Computed values

- alpha-calcium fluoride, r2SCAN-optimized structure: r²SCAN with independent particles and HSE06's gap, where absorption reaches 1 per μm (remark: by direct transitions alone, 0.27 eV above the indirect gap) calculated optical gap E_opt 9.72 eV [experimental value: band gap 12.0 eV (298 K)]
- orthorhombic yttrium orthoferrite, at the r2SCAN+U geometry: r²SCAN+U with independent particles and HSE06's gap, where absorption reaches 1 per μm calculated optical gap E_opt 3.74 eV [experimental value: band gap 2.6 eV (n-type electrode)]
- nickel orthoborate kotoite, at the r2SCAN+U geometry: r²SCAN+U with independent particles and HSE06's gap, where absorption reaches 1 per μm (remark: by direct transitions alone, 0.12 eV above the indirect gap) calculated optical gap E_opt 5.02 eV
- chalcopyrite-type zinc silicon phosphide, r2SCAN-optimized structure: r²SCAN with independent particles and G0W0's gap, where absorption reaches 1 per μm calculated optical gap E_opt 3.06 eV [experimental value: band gap 2.05 eV (chalcopyrite, single crystal, 298 K, approximate value)]
- perovskite potassium cobalt fluoride (Pm-3m, No. 221), at the r2SCAN+U geometry: r²SCAN+U with independent particles and G0W0's gap, where absorption reaches 1 per μm calculated optical gap E_opt 6.93 eV
- ZnCr2O4 (zinc chromite) (Fd-3m, No. 227), at the r2SCAN+U geometry: r²SCAN+U with independent particles and G0W0's gap, where absorption reaches 1 per μm calculated optical gap E_opt 4.34 eV
- NdScO3 (neodymium scandate) (Pnma, No. 62), r2SCAN-optimized structure: r²SCAN with independent particles and HSE06's gap, where absorption reaches 1 per μm (remark: 4f levels left out) calculated optical gap E_opt 6.22 eV [experimental value: NdScO3 (Pnma): optical gap 5.52 eV (extrapolated as a direct edge, at an unstated temperature, by spectroscopic ellipsometry, on a film)]
- Tl3PS4 (Pnma), on the r2SCAN+rVV10 structure: r²SCAN+rVV10 with independent particles and HSE06's gap, where absorption reaches 1 per μm calculated optical gap E_opt 2.99 eV [experimental value: band gap 2.2 eV (from P K emission and absorption edges, error 0.3 eV, X-ray emission and absorption)]
- Tl6SI4 (P4/mnc, No. 128), lattice parameters and atomic positions from r2SCAN+rVV10: r²SCAN+rVV10 with independent particles and HSE06's gap, where absorption reaches 1 per μm calculated optical gap E_opt 2.22 eV [experimental value: band gap 2.04 eV (direct)]
- PbCrO4 (P21/c), on the r2SCAN structure: r²SCAN with independent particles and HSE06's gap, where absorption reaches 1 per μm (remark: by direct transitions alone, 0.09 eV above the indirect gap) calculated optical gap E_opt 2.94 eV [experimental value: band gap 2.3 eV (monazite, monoclinic P21/n, optical absorption)]
- Mo3Zn2O8 (P63mc, No. 186), at the r2SCAN+U geometry: G0W0 and the Bethe-Salpeter equation, for the lowest exciton, which may be dark or indirect calculated optical gap E_opt 1.97 eV [experimental value: band gap 1.55 eV (single crystal, photoelectrochemical photocurrent spectrum)]
- antimonselite (antimony selenide), lattice parameters and atomic positions from r2SCAN+rVV10: r²SCAN+rVV10 with independent particles and G0W0's gap, where absorption reaches 1 per μm calculated optical gap E_opt 1.55 eV [experimental value: band gap 1.15 eV]
- spinel CdCr2Se4 (Fd-3m), on the r2SCAN structure: r²SCAN with independent particles and r²SCAN's gap, where absorption reaches 1 per μm (remark: by direct transitions alone, 0.55 eV above the indirect gap) calculated optical gap E_opt 1.44 eV [experimental value: band gap 1.3 eV (spinel, 298 K, approximate)]
- chalcopyrite ZnSnP2 (I-42d), on the r2SCAN structure: r²SCAN with spin-orbit coupling, by independent particles and with the shift to HSE06's gap, where absorption reaches 1 per μm calculated optical gap E_opt 1.73 eV [experimental value: band gap 1.66 eV]
- Zn2CaP2 (P-3m1, No. 164), r2SCAN-optimized structure: G0W0 and the Wannier-Mott model, for the lowest exciton, which may be dark or indirect (remark: estimated for the indirect exciton, with the direct one at 2.02 eV, and with the binding by the Wannier–Mott model) calculated optical gap E_opt 1.75 eV
- alpha-cesium chloride (Pm-3m, No. 221), lattice parameters and atomic positions from r2SCAN+rVV10: G0W0 and the Bethe-Salpeter equation, for the lowest exciton, which may be dark or indirect calculated optical gap E_opt 7.60 eV [experimental value: band gap 8.2 eV]
- CdCs2Ge3S8 (P212121, No. 19), lattice parameters and atomic positions from r2SCAN+rVV10: r²SCAN+rVV10 with independent particles and HSE06's gap, where absorption reaches 1 per μm calculated optical gap E_opt 3.55 eV [experimental value: band gap 3.38 eV (orthorhombic)]
- zincblende boron antimonide, r2SCAN-optimized structure: G0W0 and the Wannier-Mott model, for the lowest exciton, which may be dark or indirect (remark: estimated for the indirect exciton, with the direct one at 3.31 eV, and with the binding by the Wannier–Mott model) calculated optical gap E_opt 1.30 eV
- zincblende indium antimonide (F-43m, No. 216), lattice parameters and atomic positions from r2SCAN+rVV10: G0W0 and the Wannier-Mott model, for the lowest exciton, which may be dark or indirect (remark: with the binding by the Wannier–Mott model) calculated optical gap E_opt 0.25 eV [experimental value: band gap 0.18 eV (zincblende, 298 K)]
- VAgK2S4 (Fddd, No. 70), lattice parameters and atomic positions from r2SCAN+rVV10: G0W0 and the Bethe-Salpeter equation, for the lowest exciton, which may be dark or indirect calculated optical gap E_opt 1.75 eV
- α-dysprosium(III) sulfide, r2SCAN-optimized structure: G0W0 and the Wannier-Mott model, for the lowest exciton, which may be dark or indirect (remark: with the binding by the Wannier–Mott model; 4f levels left out) calculated optical gap E_opt 1.85 eV [experimental value: band gap 1.77 eV (orthorhombic)]
- livingstonite HgSb4S8, lattice parameters and atomic positions from r2SCAN+rVV10: r²SCAN+rVV10 with independent particles and HSE06's gap, where absorption reaches 1 per μm (remark: by direct transitions alone, 0.35 eV above the indirect gap) calculated optical gap E_opt 2.09 eV [experimental value: band gap 1.68 eV]
- tetragonal TlSe (I4/mcm), on the r2SCAN+rVV10 structure: r²SCAN+rVV10 with independent particles and HSE06's gap, where absorption reaches 1 per μm (remark: by direct transitions alone, 0.86 eV above the indirect gap) calculated optical gap E_opt 1.33 eV [experimental value: band gap 0.75 eV (tetragonal)]
- CsTmCdTe3 (Cmcm), on the r2SCAN+rVV10 structure: r²SCAN+rVV10 with independent particles and HSE06's gap, where absorption reaches 1 per μm (remark: by direct transitions alone, 0.17 eV above the indirect gap; 4f levels left out) calculated optical gap E_opt 2.37 eV [experimental value: band gap 2.01 eV (orthorhombic)]